Calculated properties

With DFT (r2SCAN), we obtain for ordered PbSe0.5Te0.5 [P4mm] (remark: without LO-TO splitting) a highest optical phonon frequency at Γ of 106 cm^-1.
With HSE06@PBE, we obtain for Hf2GeSiO8 [C2] a theoretical smallest valence-to-conduction band gap at the same k-point of 6.274 eV.
Calculations on ordered CdS0.75Se0.25 [Cm] (-1.5% (001) biaxial strain) with DFT (PBE) yield an energy difference ΔE with respect to the unstrained lattice of 2.906 meV atom⁻¹ and an average in-plane normal stress (+ tensile, − compressive) of -1.022 GPa.
With DFT (PBEsol), we obtain for NiWO4 [P2/c] (spins alternating (001) planes) a ρ of 8.151 g/cm^3 and an average nearest-neighbor distance of 1.885 Å.
Calculations on In2GaAs3 [I-4m2] (+2.4% biaxial strain in the (001) plane) with DFT (PBEsol) (remark: without LO-TO splitting) yield a highest optical phonon frequency at Γ of 233 cm^-1.
Calculations on As5In6P [Cm] (-3% (100) biaxial strain) with MACE-MPA-0 (machine-learned potential) yield a cell volume per atom of 28 Å³ per atom.
With DFT (PBE), we obtain for AuGaTe2 [R-3m] a cell volume per atom of 25 Å³ per atom.
Calculations on O3PbRuTe [Amm2] with DFT (PBE) (remark: doubtful: it includes the strain energy of another functional's geometry) yield a formation enthalpy of -0.6 eV per atom.
Calculations on a 2D sheet of MoS4Sn with DFT (PBEsol) yield an average nearest-neighbor distance of 2.428 Å, a distance between the outermost atomic planes of 2.859 Å, an a-axis lattice constant of 3.408 Å, a unit-cell parameter b of 6.430 Å and a mean distance d_avg of the 6 nearest atoms from the Mo site of 2.412 Å.
Calculations on a 2D sheet of GeTe (germanium telluride) (in-plane strain: +3%, biaxial) with RPBE yield an energy difference ΔE with respect to the unstrained lattice of 8.538 meV atom⁻¹, an average in-plane stress (tensile positive) of 0.956 N/m and a directionally averaged hole effective mass (harmonic mean) of 0.168 mₑ.
Calculations on Pb2TiTaO6 [P4/mmm] with SevenNet-0 (machine-learned potential) yield a modulus of rigidity (Hill average) of 67.65 GPa, a polycrystalline Young's modulus (Hill) of 178.4 GPa, a C11 of 303.9 GPa, a C12 of 103.4 GPa, a C13 of 101.9 GPa and a C33 of 257.9 GPa.
Calculations on CaCuSe2 [P4/mmm] with DFT (PBE) (remark: without LO-TO splitting) yield a highest optical phonon frequency at Γ of 229 cm^-1.
With DFT (PBE), we obtain for B2 LuMg a density of states within about 0.2 eV of the Fermi energy of 1.101 states/eV per atom, an average electron speed at the Fermi level of 3.666 10⁵ m/s, an isotropically averaged Drude plasma energy of 4.710 eV and a mean ρ0 × λ over crystal directions of 10.15 10⁻¹⁶ Ω m².
With DFT (PBE), we obtain for CoLi8O6 [P63cm] a cell volume per atom of 10 Å³ per atom.
Calculations on AlNbO6Pb2 [Pmm2] with DFT (PBE) yield a theoretical smallest valence-to-conduction band gap at the same k-point of 1.786 eV.
With DFT (LDA), we obtain for PtCo3Ge2Si2 [Pm] (at 6 GPa) a cell volume per atom of 12 Å³ per atom.
With HSE06@PBE, we obtain for AsLi2NbO6 [R3] (uniaxial [0001] strain of +3%, laterally clamped) a theoretical smallest valence-to-conduction band gap at the same k-point of 4.787 eV.
Calculations on YSc2N3 [P-3m1] with PET-MAD-S 1.6 (machine-learned potential) yield a cell volume per atom of 12 Å³ per atom.
Calculations on PbFCl-type BrFSr with CHGNet 0.3.0+D3(BJ) (machine-learned potential) yield a cell volume per atom of 22 Å³ per atom.
With GW (G₀W₀@PBE), we obtain for BN (boron nitride) [F-43m] (under 1.5 GPa) a theoretical smallest valence-to-conduction band gap at the same k-point of 11.07 eV. Experiment gives BN (hexagonal (layered), P63/mmc) a smallest direct gap of 6.42 eV (film, 300 K, photocurrent excitation spectroscopy).
Calculations on Gd2O3 (gadolinium oxide) [P-4m2] with DFT (PBE) yield a maximum atom-resolved spin moment of 6.991 Bohr magnetons.
Calculations on C2MoV [R-3m] (under 9 GPa) with DFT (LDA) yield a cell volume per atom of 9 Å³ per atom.
With DFT (PBEsol), we obtain for ScLuO3 [P3m1] a CBM effective mass of 0.97 mₑ.
Calculations on Co3MoRu3Ti [P-4m2] with DFT (PBE) (remark: doubtful: it includes the strain energy of another functional's geometry) yield a formation enthalpy of -0.1 eV per atom.
With hybrid DFT (HSE06), we obtain for a 2D sheet of ordered In0.5Ga0.5S0.5Se0.5 (in-plane strain: +3%, biaxial) a theoretical energy gap of 2.3 eV.
Calculations on In3GaAs4 [P-43m] with MACE-MPA-0+D3(BJ) (machine-learned potential) yield a formation enthalpy of -0.2 eV per atom.
With DFT (PBEsol), we obtain for PbRu4Si3 [R3] (using the Ru4GeSi3 cell parameters) an average nearest-neighbor distance of 2.394 Å and a mean distance d_avg of the 13 nearest atoms from the Pb site of 2.758 Å.
With DFT (LDA), we obtain for SSe2V2 [P-3m1] (under 1 GPa) a net magnetic moment μ of 0.6 μB/atom.
Calculations on ordered In0.5GaAl0.5O3 [R3] (-3% axial strain in the [1-100] direction) with MACE-MPA-0 (machine-learned potential) yield an energy difference ΔE with respect to the unstrained lattice of 7.367 meV atom⁻¹ and a uniaxial stress (+ tensile, − compressive) of -7.728 GPa.
Calculations on B2 NiSi [Pm-3m] with DFT (PBE) yield a density of states within about 0.2 eV of the Fermi energy of 0.333 states/eV per atom, an average electron speed at the Fermi level of 6.682 10⁵ m/s and an energy difference ΔE with respect to the P213 phase of 122.4 meV atom⁻¹.
With DFT (PBE), we obtain for Cd2S3Zn [P3m1] (remark: without LO-TO splitting) a highest optical phonon frequency at Γ of 311 cm^-1.
Calculations on BrHg4PTe2 [Pmm2] (using the Cd4PTe2Br cell parameters) with DFT (PBE) yield an average nearest-neighbor distance of 2.646 Å and a mean distance between the Hg site and its first-shell neighbors of 2.674 Å.